At the revPBE level, TiRuP in P-62m shows a ΔH$_f$ of -0.99 eV atom⁻¹. At the PBE level, tetragonal Hf$_3$VCN$_3$ in I4mm (remark: doubtful) shows a ΔH$_f$ of -1.33 eV atom⁻¹. According to PBE, tetragonal LaYbTi$_2$O$_6$ in P4/mmm has a ΔH$_f$ of -3.25 eV atom⁻¹. At the SevenNet-0 (machine-learned potential) level, tetragonal Cd$_3$BN$_3$ in P4/mmm shows a ΔH$_f$ of 0.13 eV atom⁻¹. At the LDA level, trigonal ordered In$_{0.5}$Ga$_{0.5}$Te in P3m1 shows a ΔH$_f$ of -0.28 eV atom⁻¹. At the MACE-MPA-0 (machine-learned potential) level, InGaMgO4 in R3m shows a ΔH$_f$ of -2.15 eV atom⁻¹. According to SevenNet-l3i5 (machine-learned potential), B2 WMo in Pm-3m has a ΔH$_f$ of -0.04 eV atom⁻¹. At the PBE level, trigonal HfVPtSe$_6$ in P3m1 (remark: doubtful: it includes the strain energy of another functional's geometry) shows a ΔH$_f$ of -0.78 eV atom⁻¹. At the LDA level, triclinic YTaIBr$_7$ in P1 (remark: doubtful: it includes the strain energy of another functional's geometry) shows a ΔH$_f$ of -1.51 eV atom⁻¹. At the PBEsol level, La2CoHfO6 in P4/mmm (remark: doubtful) shows a ΔH$_f$ of -2.90 eV atom⁻¹. According to SCAN, Ba3HfSn2O9 in P4/mmm (remark: doubtful: it includes the strain energy of another functional's geometry) has a ΔH$_f$ of -2.95 eV atom⁻¹. At the r2SCAN level, LiSbS3 in R3c shows a ΔH$_f$ of -0.47 eV atom⁻¹. According to r2SCAN, orthorhombic PbTiO$_3$ in Imma has a ΔH$_f$ of -2.56 eV atom⁻¹. In the lab, PbTiO3 (P4mm) shows a formation enthalpy of -1191 kJ/mol (single crystal, 298 K, Knudsen effusion mass spectrometry with DSC heat capacities). According to PBE, tetragonal RuRhAl in I4mm has a ΔH$_f$ of -0.40 eV atom⁻¹. At the r2SCAN level, tetragonal BaTaAsO$_2$ in P4/mmm shows a ΔH$_f$ of -2.05 eV atom⁻¹. At the SevenNet-l3i5 (machine-learned potential) level, rhombohedral perovskite BiAlO$_3$ shows a ΔH$_f$ of -2.09 eV atom⁻¹. According to PBEsol, CoCuMo2 in P4/mmm has a ΔH$_f$ of 0.15 eV atom⁻¹. According to SCAN, monoclinic Ba$_2$Ge$_2$Se$_3$Te$_3$ in Cm (remark: doubtful: it includes the strain energy of another functional's geometry) has a ΔH$_f$ of -0.77 eV atom⁻¹. According to PBE+U, tetragonal Sr$_2$MnNbO$_6$ in I4/mmm has a ΔH$_f$ of -2.98 eV atom⁻¹. According to r2SCAN, a sheet of TiSnTaS6 has a ΔH$_f$ of -1.01 eV atom⁻¹. At the PBE level, monoclinic ZrS$_2$ in P2$_1$/c (remark: doubtful: it includes the strain energy of another functional's geometry) shows a ΔH$_f$ of -1.50 eV atom⁻¹. When ZrS2 (hexagonal, P-3m1) is measured, the formation enthalpy is -577.4 kJ/mol (298 K). According to RPBE, SnSiO4 in Cc (remark: doubtful: it includes the strain energy of another functional's geometry) has a ΔH$_f$ of -1.89 eV atom⁻¹. At the PBE level, orthorhombic TiNiSi$_4$ in Amm2 (remark: doubtful: it includes the strain energy of another functional's geometry) shows a ΔH$_f$ of -0.19 eV atom⁻¹. According to LDA, Ga2PSb in R-3m has a ΔH$_f$ of -0.03 eV atom⁻¹. At the r2SCAN level, tetragonal LiCaSb in P4/nmm shows a ΔH$_f$ of -1.08 eV atom⁻¹. At the PBE level, Zr8Mo4CN3 in P-3m1 (remark: doubtful: it includes the strain energy of another functional's geometry) shows a ΔH$_f$ of -0.55 eV atom⁻¹. According to PBEsol, hexagonal Nb$_5$P$_6$ in P6$_3$/mcm (remark: doubtful: it includes the strain energy of another functional's geometry) has a ΔH$_f$ of -0.74 eV atom⁻¹. According to MACE-MPA-0 (machine-learned potential), Zr3CN2 in I4/mmm has a ΔH$_f$ of -1.52 eV atom⁻¹. At the MACE-MPA-0 (machine-learned potential) level, BaSrTiSnO6 in F-43m shows a ΔH$_f$ of -2.79 eV atom⁻¹. According to SevenNet-0 (machine-learned potential), Mg2ZnGe in Cmcm (remark: doubtful: it relaxed to a cell whose proportions differ from the given one's by over 8%) has a ΔH$_f$ of -0.12 eV atom⁻¹. According to PBE, Ta2O5 in I4/mmm (remark: doubtful: it includes the strain energy of another functional's geometry) has a ΔH$_f$ of -2.72 eV atom⁻¹. Experimentally, Ta2O5 (phase not stated) has a formation enthalpy of -2040 kJ/mol (298 K). At the MACE-MPA-0+D3(BJ) (machine-learned potential) level, orthorhombic BaSrZr$_2$O$_6$ in Cmmm shows a ΔH$_f$ of -3.46 eV atom⁻¹.